Simulation summary

compound, symmetry, measured, theory, remark, formation energy [eV/atom]
CuTe (cupric telluride), F-43m, "CuTe (Pmmn): formation enthalpy -23.19 kJ/mol, or -0.1202 eV/atom (powder, 298 K, high-speed emf)", PBEsol, -, 0.01
WZrSSe3, P3m1, -, r²SCAN+rVV10, doubtful: it includes the strain energy of another functional's geometry, -0.95
Ti2TaMoSi4, Pmm2, -, SevenNet-l3i5 (machine-learned potential), -, -0.47
SnO2 (tin(IV) oxide), C2/c, "SnO2 (rutile, P42/mnm): formation enthalpy -138.8 kcal/mol", PBE, -, -1.38
LiGaSiO4, C2/m, -, PBEsol, -, -2.36
Ba2TiRuO6, P4/mmm, -, r2SCAN, doubtful, -2.72
wurtzite gallium(III) antimonide, -, "GaSb (F-43m): formation enthalpy -41.8 kJ/mol, or -0.217 eV/atom (298 K)", LDA, -, -0.14
La2ScAlO6, P4/mmm, -, PBE, -, -3.29
RhCu, Pm-3m, -, PBEsol, doubtful: it includes the strain energy of another functional's geometry, 0.19
AuInSn2, P-6m2, -, MACE-MPA-0 (machine-learned potential), -, -0.06
PbSiBiSb, R3m, -, LDA, -, 0.24
Hf4PtMg, C2/m, -, LDA, doubtful: it includes the strain energy of another functional's geometry, -0.32
TaSiC2, R3m, -, WC, doubtful: it includes the strain energy of another functional's geometry, 0.07
Na6CrO5, Cmcm, -, PBE+U, -, -1.68
Ge2BiSbTe5, R3m, -, rev-vdW-DF2, -, -0.12
Sb2OSe2, P4/nmm, -, PBE+D4, -, -0.51
HfWO5, Pmm2, -, r2SCAN, doubtful: it includes the strain energy of another functional's geometry, -2.79
V4InC3, P6_3/mmc, -, PET-OMAD-S (machine-learned potential), -, -0.52
ZrC (zirconium(IV) carbide), P6_3mc, "ZrC (cubic, Fm-3m): formation enthalpy -47.7 kcal/mol", MACE-MPA-0 (machine-learned potential), -, -0.32
TiMoCo2Si2, Pmn21, -, PBEsol, doubtful: it includes the strain energy of another functional's geometry, -0.73
Ba3Cd2Bi3, P-4m2, -, PBE, -, -0.49
InAu2As2P, P3m1, -, PBEsol, -, 0.17
ErMn8Si3, C2/c, -, PBE, -, -0.32
GeSi2C3, P3m1, -, rev-vdW-DF2, -, 0.55